DFT results

SrCaSn (P63/mmc) | r²SCAN | volume: 33.3 Å^3/atom [experimental value: SrCaSn (Pnma): volume = 35.12 Å³/atom (diffraction)]
triclinic MoNi8Ir2 (P-1) | r²SCAN | volume: 11.7 Å^3/atom
orthorhombic Cs2Au2ZrTe4 (C222) | r2SCAN+rVV10 | volume: 34.9 Å^3/atom
tetragonal Sc4BBi2 (I4/mmm) | r²SCAN | volume: 22.9 Å^3/atom
tetragonal ScMn2Al4 (I4/mmm) | r²SCAN | volume: 15.7 Å^3/atom
monoclinic Mg8ZnGa2 (C2/m) | r²SCAN | volume: 20.2 Å^3/atom
orthorhombic CsAuUTe3 (Cmcm) | r2SCAN+rVV10 | volume: 35.1 Å^3/atom
orthorhombic Ba2TiAs2 (Ibam) | r2SCAN+rVV10 | volume: 30.4 Å^3/atom
triclinic C6H14O2S2 (P-1) | r2SCAN+rVV10 | volume: 8.9 Å^3/atom [experimental value: volume = 9.92 Å³/atom (293 K, diffraction)]
hexagonal LuPdZn (P-62m) | r²SCAN | volume: 18.6 Å^3/atom
monoclinic C6H12O4S (P21) | r2SCAN+rVV10 | volume: 7.8 Å^3/atom [experimental value: volume = 8.27 Å³/atom (273 K, diffraction)]
CaTeO3 (Pca21) | r2SCAN+rVV10 | volume: 16.8 Å^3/atom [experimental value: CaTeO3 (P-1): volume = 16.41 Å³/atom (200 K, diffraction)]
orthorhombic TiOsGe (Ima2) | r²SCAN | volume: 15.0 Å^3/atom
RbCuZrTe3 (P21/m) | r2SCAN+rVV10 | volume: 31.2 Å^3/atom
monoclinic K3In2RhO6 (C2/m) | r²SCAN | volume: 13.8 Å^3/atom
orthorhombic Cs2RuCl2F4 (Fmmm) | r²SCAN | volume: 23.3 Å^3/atom
Mg2In2S5 (R3m) | r2SCAN+rVV10 | volume: 23.1 Å^3/atom
tetragonal CrRhTaO6 (P42nm) | r2SCAN+U | volume: 10.7 Å^3/atom
monoclinic BaGd2Si2S8 (Cc) | r²SCAN | volume: 24.2 Å^3/atom
tetragonal YNi10Si2 (P4/nmm) | r²SCAN | volume: 11.7 Å^3/atom
Mg4InSn4 (I4/m) | r²SCAN | volume: 24.2 Å^3/atom
tetragonal Fe6CoGe (P4/mmm) | r²SCAN | volume: 11.9 Å^3/atom
tetragonal BaMnZnP (P4/nmm) | r2SCAN+rVV10 | volume: 23.8 Å^3/atom
Ag13Al5 (Pm) | r²SCAN | volume: 16.6 Å^3/atom
orthorhombic MgHfTi (Cmcm) | r²SCAN | volume: 20.6 Å^3/atom
Ba3Ca (Immm) | r²SCAN | volume: 60.1 Å^3/atom
orthorhombic MgCoGe2 (Cmcm) | r²SCAN | volume: 15.1 Å^3/atom
monoclinic Bi3TiTaO9 (P21) | r²SCAN | volume: 13.3 Å^3/atom
monoclinic Cs2PuO2Cl4 (C2/m) | r2SCAN+U | volume: 30.0 Å^3/atom [experimental value: volume = 29.50 Å³/atom (141 K, diffraction)]
cubic TaRuOsAl (F-43m) | r²SCAN | volume: 14.7 Å^3/atom
rhombohedral Ba3CdRuO6 (R-3c) | r²SCAN | volume: 16.1 Å^3/atom
cubic HfIrCu4 (F-43m) | r²SCAN | volume: 13.1 Å^3/atom